Compound, Space group, Case, Method, Remark, Result, experiment
C₅H₄F₂OS₂, C2/c, -, SevenNet-0+D3(BJ) (machine-learned potential), without LO-TO splitting, highest-frequency Γ mode without LO–TO splitting 3147 cm-1, -
Pb₄S₅Sn, R3̄m, -, r²SCAN, -, calculated band-gap energy 0.42 eV, "Pb0.8Sn0.2S (alloy, Pnma): band gap 1.22 eV (295 K, diffuse reflectance)"
Si2C3, C2/m, "+2% uniaxial strain along [100], other dimensions held", B1WC, -, calculated min. direct gap 2.687 eV, -
ScTa2Ga4, I4/mmm, -, HSE, -, atomic volume 17.2 Å³/atom, -
Ag₂Li₇Mg₅Ni₄, Cm, "biaxial ε∥ = -1%, (001) plane", PET-OMAD-S (machine-learned potential), -, energy difference ΔE with respect to the unstrained lattice 0.992 meV per atom; mean in-plane stress σ∥ (positive = tensile) -1.080 GPa, -
CuGaSeTe, R3m, -, rVV10, -, mean density of states in a window of roughly ±0.2 eV centred on EF 0.610 states/eV per atom, -
NTaTi, P4/nmm, -, PET-OMat-S (machine-learned potential), -, ΔHf -0.83 eV atom⁻¹, -
C9H10As2, P21, -, GLLB-SC, -, directionally averaged hole effective mass (harmonic mean) 5.545 m_0, -